Simulation summary

Crystal; Space group; System; expt.; Theory; Remark; Volume per atom [Å^3/atom]
LiTiCoSn; F-43m; -; -; optPBE-vdW; -; 14.3
D024 TiPt3; -; -1% (0001) biaxial strain; unstrained TiPt3 (P-3m1): volume 14.61 Å³/atom (diffraction); MEAM (force field); -; 15.2
In4Ga4SeSTe6; Pm; -; -; PBEsol; -; 25.2
YCr2AlO6; R3; R3 order with 50% unlike pairs; -; r2SCAN+rVV10; not the ground state; 10.2
V2Fe; P-3m1; -; -; PBEsol; -; 11.7
CaGe2O5; P-1; -2.25% (001) biaxial strain; unstrained CaGe2O5 (P-1): volume 11.35 Å³/atom (diffraction); rigid-ion Morse (force field); doubtful; 11.5
germanium(IV) bromide; I-42m; at p = 6 GPa; GeBr4 (P21/c) at ambient pressure: volume 34.68 Å³/atom (93 K, diffraction); rVV10; -; 25.9
NbSnPtS6; P3m1; -; -; rev-vdW-DF2; -; 20.3